Simulation summary

At the BLYP level, CdCr2S4 thiospinel shows a calculated smallest valence-to-conduction band separation at the same k-point of 0.91 eV.

At the optB88-vdW level, spinel Ni3S4 shows a lattice parameter along the a axis of 9.474 Å. Measurements on it find a = 9.48 Å.

At the revTPSS level, Mn7SiO12 [I41/acd] shows a spin moment at the Mn site of 3.95 μ_B.

At the revTPSS level, orthorhombic CaCl2 [Pnnm] shows a lattice parameter along the a axis of 6.339 Å, a unit-cell edge length b of 6.485 Å and a c-axis length of 4.191 Å. Experimentally, it has a = 6.24, c = 4.2 Å (on the paper's own axes).

At the PBEsol level, MgZn2-type HfMn2 shows a formation energy from the elements of -0.24 eV atom⁻¹. Measurements on it find a formation enthalpy of -60.9 kJ/mol (powder, high-temperature direct synthesis calorimetry).

At the PBEsol level, fcc Ag shows an elastic stiffness c33 of 144 GPa, an elastic stiffness c44 of 53.3 GPa and an elastic stiffness c66 of 53.3 GPa. As measured, Ag (Fm-3m) has a C44 of 45.5 GPa (single crystal, 298 K).

According to r2SCAN0, zircon-type YbVO4 has a calculated smallest valence-to-conduction band separation at the same k-point of 5.68 eV. Experimentally, it has a band gap of 3.79 eV (optical absorption).

At the r2SCANh level, Os2Si3 [Pbcn] shows a calculated smallest valence-to-conduction band separation at the same k-point of 1.43 eV. As measured, Os2Si3 (Pbcn) has a band gap of 2.3 eV (Ru2Si3 type, orthorhombic, 300 K, direct).